{"formula": "double perovskite WCa3O6", "xc": "r2SCAN+rVV10", "average volume per atom [Å3/atom]": 12.7, "observed": "volume 12.91 Å³/atom (diffraction)"}
{"formula": "CaSrSiO4", "sg": "Pnma, no. 62", "case": "ion: H, by: interstitial, directions: 3", "xc": "r2SCAN (on a learned potential's structures, which DFT didn't relax again where its forces were small, with any size correction from that potential's own relaxations)", "hydrogen interstitial migration energy for three-dimensional diffusion [eV]": 0.977}
{"formula": "(001) NbZrO4F surface", "sg": "Cc, no. 9", "xc": "DFT-r2SCAN", "surface energy [J/m2]": 0.88}
{"formula": "Ga5CoHf", "sg": "P4/mmm, no. 123", "xc": "DFT-r2SCAN", "density [g cm⁻³]": 8.88, "energy relative to competing phases [meV/atom]": -20, "cohesive energy per atom [eV per atom]": 3.96, "Fermi-level density of states [per eV per atom]": 0.32}
{"formula": "(100) Ni6MoNb surface", "sg": "Pmm2, no. 25", "case": "no spin", "xc": "DFT-r2SCAN", "surface energy [J/m2]": 2.45}
{"formula": "NbSe5", "sg": "P-1, no. 2", "case": "no spin", "xc": "r2SCAN+rVV10", "average volume per atom [Å3/atom]": 25.6}
{"formula": "Ru15SnC64O64", "sg": "C2/m, no. 12", "xc": "r2SCAN+rVV10", "magnetic moment per atom [μB per atom]": 0.00}
{"formula": "W19La2O57", "sg": "P-1, no. 2", "xc": "r2SCAN+U", "density [g cm⁻³]": 7.33, "energy relative to competing phases [meV/atom]": 6}
{"formula": "(111) GaTa surface", "sg": "Cmcm, no. 63", "xc": "DFT-r2SCAN", "work function [eV]": 4.77}
{"formula": "Cu4Te3Se", "sg": "Pmm2, no. 25", "xc": "DFT-r2SCAN", "average volume per atom [Å3/atom]": 22.6}
{"formula": "CuSbS", "sg": "Pnma, no. 62", "xc": "r2SCAN+rVV10", "ΔHf [eV per atom]": -0.20}
{"formula": "(010) HgMg2Te3 surface", "sg": "Cc, no. 9", "xc": "HSE06, as a correction to r2SCAN+rVV10", "ionization energy (HSE06) [eV]": 6.04, "depth of the HSE06 conduction band edge below the vacuum level at the most stable surface [eV]": 3.80}